Calculated properties

Task: estimate the r2SCAN result for orthorhombic BaBi4Sn4O15 (Cmc21).
Answer: net magnetic moment μ 0.0 μ_B/atom

Q: What does r2SCAN give for tetragonal Li2WSiN4 (I-4)?
A: The V/N is 11 Å^3/atom.

Q: What does Boltzmann equation in r2SCAN+rVV10 give for rhombohedral ZnBeS2 (R3m) (temperature: 300)?
A: The r²SCAN+rVV10 κ_l,avg at T = 300 K is 28.3 W/(m·K), the minimum over directions of the lattice thermal conductivity κ_l at 300 K from r2SCAN Boltzmann transport is 24.31 W/(m·K), the κ_L anisotropy (max/min) at 300 K from the r²SCAN phonon BTE is 1.25, the mean relative spectral width of the phonon modes at 300 K from Boltzmann transport theory at the r²SCAN level is 0.73 % and the ratio of coherence conductivity κ_c to total lattice thermal conductivity κ_L at 300 K (BTE with the r2SCAN functional) is 0.37 %.

Q: What does phonons alone in r2SCAN, at 300 K give for tetragonal Nb2Si3As (P4mm) (spin-orbit: if heavy)?
A: The r2SCAN electron-phonon resistivity at 300 K, SOC-corrected where applicable is 21.26 μΩ-cm and the electron λ_mfp (300 K, r2SCAN, any SOC correction applied) is 12.0 nm.

Q: What does r2SCAN give for trigonal In2Ga4O9 (P-3c1)?
A: The net magnetic moment μ is 0.0 μ_B/atom.

Task: estimate the r2SCAN result for orthorhombic MgHfO2F2 (Cmmm).
Answer: modulus of rigidity (G) 73 GPa and Young's modulus 187 GPa

Task: estimate the r2SCAN result for rhombohedral TiW3 (R-3m).
Answer: heat of formation 0.0 eV atom⁻¹

Q: What does r2SCAN+U give for orthorhombic BaNiO3 (Pnma)?
A: The V/N is 13 Å^3/atom.
When BaNiO3 (P63mc) is measured, the volume is 13.20 Å³/atom (diffraction).